Simulation summary

KHg2InO4 [P2/m] by hybrid DFT (HSE06) → theoretical band gap 2.48 eV
AgTiTe2 [P-3m1] by optB86b-vdW (remark: the magnetic order is undecided) → largest atomic moment 0.82 μB, magnetisation 0.12 T, size of the spin polarisation at Fermi level 63 %, lead of parallel spins over the best other order -2 meV per magnetic atom
VAlB3 [Cmcm] by DFT (r2SCAN) → formation energy -0.35 eV per atom
Ti3Fe4Al [I4/mmm] by DFT (r2SCAN) → density 6.64 g/cm³, energy above competing phases 44 meV/atom, cohesive energy 4.78 eV/atom, states at Fermi level 0.54 per eV per atom
C15 YIr2 [Fd-3m] by DFT (r2SCAN) → shear modulus 91.7 GPa, Young's modulus 241 GPa
Gd12Ru2Cu3Ag2 [Imm2] by DFT (r2SCAN) → formation energy -0.15 eV per atom
Rb3PO4 [I-42m] by DFT (r2SCAN) → formation energy -2.28 eV per atom
RhOCl [Pmmn] by optB86b-vdW → formation energy -0.76 eV per atom
brownmillerite Sr2MnGaO5 by DFT (r2SCAN) → formation energy -2.62 eV per atom
CaLuNiGe3 [Cmmm] by DFT (r2SCAN) → energy above competing phases 32 meV/atom, states at Fermi level 0.33 per eV per atom
Ta3WMoC4 [R3m], no spin by DFT (r2SCAN) → bulk modulus 327 GPa
CdCl2-type CdBr2 [R-3m] by HSE06+D3 → theoretical band gap 4.05 eV [measured: optical gap 4.96 eV (lowest exciton absorption band)]
C2NS2Cl3 [P-1] by PBE+D3 → density 2.12 g/cm³
GdPdHg [P-62m] by DFT (r2SCAN) → net magnetic moment 2.48 μB per atom
Re4CoOs2Ir [Amm2] by DFT (r2SCAN) → bulk modulus 390 GPa
Li2TiN2 [Ibam] by hybrid DFT (HSE06) → net magnetic moment 0.00 μB per atom
Na2LiBe2F7 [P-421m] by DFT (r2SCAN) → volume 11.3 Å³ per atom [measured: volume 11.63 Å³/atom (diffraction)]
wurtzite CuCl [P63mc] by hybrid DFT (HSE06) → theoretical least direct gap 2.46 eV [measured: CuCl (F-43m): band gap 3.4 eV (direct)]
BiSb [Pnma] by hybrid DFT (HSE06) → theoretical band gap 0.13 eV
Sr2CoFeO6 [P4/mmm] by DFT (r2SCAN) → largest atomic moment 2.88 μB, magnetisation 0.67 T, size of the spin polarisation at Fermi level 55 %, lead of parallel spins over the best other order 67 meV per magnetic atom [measured: SrFe0.5Co0.5O3 (alloy, Pm-3m): saturation moment per atom 0.604 μB]
FrCs2AgAt4 [I-42m] by the RPA on the volume (on PBEsol's orbitals) → volume by the RPA 47.97 Å³ per atom
Li3SrTaO5 [P-1] by hybrid DFT (HSE06) → theoretical band gap 6.03 eV
ZrTcAl [Cmcm] by DFT (r2SCAN) → volume 17.0 Å³ per atom
CaCu3Ir4O12 [Im-3] by DFT (r2SCAN) (remark: the magnetic order is undecided) → largest atomic moment 0.42 μB, magnetisation 0.05 T, size of the spin polarisation at Fermi level 74 %, lead of parallel spins over the best other order -2 meV per magnetic atom
CeCo3B2 [P6/mmm] by DFT (r2SCAN) → theoretical band gap 0.00 eV [measured: band gap 0 eV (a metal, no gap)]
BiTeBr [P3m1] by r2SCAN+D3 → formation energy -0.55 eV per atom [measured: formation enthalpy -127.2 kJ/mol (298 K, from decomposition vapour pressure data)]
Sr(ClO4)2 [C2/m] by r2SCAN, harmonic → lowest optical phonon at Γ (negative if imaginary) by r2SCAN 56 cm⁻¹, highest phonon at Γ without the LO shift by r2SCAN 1167 cm⁻¹, lowest phonon among the waves that double the cell (negative if imaginary) by r2SCAN 33 cm⁻¹, most imaginary phonon (negative, or 0 if there is none) by r2SCAN 0 cm⁻¹, top of the phonon spectrum by r2SCAN 1262 cm⁻¹, mean phonon frequency by r2SCAN 488 cm⁻¹
TiAgZn [P63/mmc] by DFT (r2SCAN) → volume 15.7 Å³ per atom
Ni2SiO4 [Cmmm] by r2SCAN+U → volume 9.7 Å³ per atom [measured: Ni2SiO4 (Pnma): volume 10.10 Å³/atom (298 K, diffraction)]
Mg3Zn3N4 [Pmc21] by hybrid DFT (HSE06) → formation energy -0.39 eV per atom
BaWN3 [P21/c] by DFT (r2SCAN) → formation energy -0.79 eV per atom
LiCr2O4 [Fd-3m] by r2SCAN+U → density 4.21 g/cm³, states at Fermi level 0.591 per eV per atom